First-principles data

When NiPdSe4 (space group P2/m) is calculated with GGA-PBEsol, the mass density is 7.317 g cm⁻³, the average nearest-neighbour interatomic distance is 2.406 Å, the lattice parameter a is 4.714 Å, the cell parameter along the b axis is 3.641 Å, the c-axis lattice parameter is 6.360 Å and the ∠(a, c) of the conventional cell is 90.15 °.

We ran HSEsol on a sheet of Bi2SeTe2 (two layers, parallel, Te over Se) and found that its calculated minimum direct band gap is 1.117 eV.

When a sheet of bismuth sulfide (two layers, parallel, S over S) is calculated with PBEsol+D3(BJ), the bilayer binding energy is 0.384 J/m^2.

When AlInP2 (space group Pmc2_1) is calculated with GW (G0W0@PBE), the calculated band-gap energy is 2.18 eV. Experiment gives Al0.5In0.5P (alloy, F-43m) a smallest direct gap of 2.69 eV (film, 5 K).